## WFe2Ni (P4/mmm)
hybrid DFT (HSE06) results
remark: doubtful: it includes the strain energy of another functional's geometry
formation energy from the elements: 0.49 eV per atom

## C3H3IO2 (Cmce), at 0.5 gigapascals
r2SCAN+D3(BJ) results
lattice parameter along the a axis: 6.105 Å
b-axis lattice constant: 5.528 Å
cell parameter along the c axis: 27.27 Å
mass density: 2.857 g/cc
average distance from each atom to its closest neighbor: 1.211 Å
shortest bond length from H to its first coordination sphere: 1.011 Å
experiment: C3H3IO2 (Cmce): a = 6.484, b = 5.637, c = 27.519 Å (213 K, diffraction, on the paper's own axes)

## As2 Cs1 Mg3 N1 Zn1 (Pmm2)
DFT-PBEsol results
density of states within about 0.2 eV of the Fermi energy: 0.080 states/eV per atom

## strontium zirconium titanium oxide Sr2ZrTiO6 (P4/mmm)
DFT-PBEsol results
atomic volume: 13.0 A^3/atom

## Au2Ag2Ga intermetallic (P4/mbm), uniaxially strained by -1% along [110]
DFT (r2SCAN) results
⟨ε⊥⟩: 0.464 %

## C4 N5 S3 (P-1), at 3 gigapascals
r2SCAN+rVV10 results
computed bandgap: 0.00 eV

## Cl1 F1 H8 N2 (F-43m), at 5 gigapascals
BEEF-vdW results
hole conductivity effective mass (directional harmonic mean): 1.900 m0

## Pd5Ag2Bi (I4/mmm)
PBEsol+DMFT results
largest local d moment surviving at long times in the paramagnet: 0.019 μB
max. d-shell μ_inst: 0.643 μB
ratio of the quasiparticle effective mass to the band mass: 1.031

## iron germanide Fe13Ge3 (Pm-3m), uniaxially strained by -3% along [111]
HSE12s results
density of states within about 0.4 eV of the Fermi energy: 0.269 states/eV per atom
spin polarisation of the electronic states near the Fermi level: -22.23 %
maximum site-projected spin moment: 3.229 μB

## TiPt3Al5 (Imm2), +2% uniaxial strain along [100]
DFT (r2SCAN) results
density of states within about 0.2 eV of the Fermi energy: 0.534 states/eV per atom
ΔE vs. the undeformed cell: 3.139 meV per atom
axial stress under uniaxial loading (tensile positive): 3.156 GPa

## TaNbIr10 intermetallic (C2/m)
PET-MAD-S 1.6 (machine-learned potential) results
lowest q = 0 optical phonon frequency ν_opt (minus sign if imaginary): 81.58 cm⁻¹

## WMn2Al intermetallic (P4/mmm), in the unit cell of WMn2In
PBEsol+DMFT results
computed bandgap: 0.00 eV